First-principles data

Pt₃Co₅Ni₂ [No. 156]
functional: PW91
electronic DOS in a window of about ±0.2 eV centered on the Fermi energy: 0.920 states/eV per atom
spin polarization P close to the Fermi level: -52.55 %
largest on-site spin moment: 1.871 μ_B

GeSiN2O [P21], -2.4% biaxial strain in the (001) plane
functional: DFT-LDA
atomic volume: 12.2 Å^3/atom

GeSe (germanium(II) selenide), isolated sheet, +3% biaxial strain in its plane
functional: HSEsol
IP: 5.05 eV

Y2AgGa [P4/mmm], at 6 GPa
functional: DFT (PBEsol)
atomic volume: 20.9 Å^3/atom

stannite-type copper cadmium tin selenide, -2.4% biaxial strain in the (001) plane
functional: HSE06 hybrid DFT
calculated VBM–CBM gap: 0.59 eV
observed: unstrained Cu2CdSnSe4 (tetragonal, I-42m): band gap 0.96 eV

HfSiO4 [Cmmm], -2.4% biaxial strain in the (100) plane
functional: DFT-LDA
calculated E_g (direct): 1.615 eV

ZrHfO4 [P-4m2]
functional: SevenNet-0 (machine-learned potential)
atomic volume: 11.5 Å^3/atom

CuZr [Cm], +3% biaxial strain in the (010) plane
functional: MACE-MPA-0 (machine-learned potential)
strain energy per atom: 9.411 meV per atom
mean in-plane normal stress in the tension-positive convention: 2.683 GPa

ferruccite (NaBF4) [Cmcm]
functional: HSE06@PBE
calculated VBM–CBM gap: 10.35 eV

rutile germanium(IV) oxide
functional: SevenNet-l3i5+D3(BJ) (machine-learned potential)
atomic volume: 9.6 Å^3/atom
observed: volume 9.26 Å³/atom (diffraction)

AlGaSc₂O₆ [No. 8], +3.6% biaxial strain in the (100) plane, other dimensions held
functional: DFT (PBEsol)
strain energy per atom: 26.06 meV per atom
mean in-plane normal stress in the tension-positive convention: 10.19 GPa

Co₄GeSi₃ [No. 146]
functional: PBE+rVV10L
atomic volume: 11.2 Å^3/atom

KGaF₄ (potassium tetrafluorogallate) [No. 140]
functional: DFT (PBE)
electron band mass: 0.74 m_0

Ni₂PdCoSi₈ [No. 8], +0.8% biaxial strain in the (001) plane
functional: r2SCAN meta-GGA
atomic volume: 13.6 Å^3/atom

NiPt₂Fe [No. 65]
functional: DFT-LDA
formation enthalpy: -0.15 eV per atom

MoNbSe₃Te, isolated sheet
functional: r2SCAN meta-GGA
remark: doubtful
electron work function: 5.60 eV

Al₂Ti [No. 225]
functional: r2SCAN meta-GGA
remark: doubtful
electronic DOS in a window of about ±0.2 eV centered on the Fermi energy: 0.632 states/eV per atom

Co₃Rh₃ScP₄ [No. 6]
functional: DFT (PBEsol)
a-axis lattice constant: 6.649 Å
unit-cell edge length b: 3.549 Å
cell length c: 6.659 Å
crystal density: 7.958 g/cm^3
mean nearest-neighbour distance: 2.266 Å
β (conventional cell): 119.6 degrees

Ge2HfTiO6 [Fm-3m]
functional: DFT (PBE)
electron band mass: 0.28 m_0

NbHfO₄ [No. 115]
functional: MACE-MPA-0 (machine-learned potential)
remark: without LO-TO splitting
highest-frequency Γ mode without LO–TO splitting: 603 cm^-1

CrZrN₂ [No. 164]
functional: PW91
remark: not the ground state; doubtful: it includes the strain energy of another functional's geometry
formation enthalpy: -1.10 eV per atom

HfTiO₄ (hafnium titanate) [No. 115], on the lattice of HfZrO4
functional: DFT (PBEsol)
mean nearest-neighbour distance: 2.004 Å
⟨d_NN⟩ (Ti site, 4-fold coordination): 1.984 Å

Ru2GeSi [P4/mmm], -2% biaxial strain in the (110) plane
functional: r2SCAN meta-GGA
a-axis lattice constant: 2.960 Å
cell length c: 5.834 Å
crystal density: 9.845 g/cm^3
mean nearest-neighbour distance: 2.503 Å
shortest Ru–neighbor distance in the first coordination shell: 2.490 Å
largest Ru–ligand distance in the first coordination shell: 3.008 Å

TaNb6C7 [R-3m], on the lattice of TaNb6N7
functional: DFT (PBE)
mean nearest-neighbour distance: 2.208 Å
⟨d_NN⟩ (C site, 6-fold coordination): 2.211 Å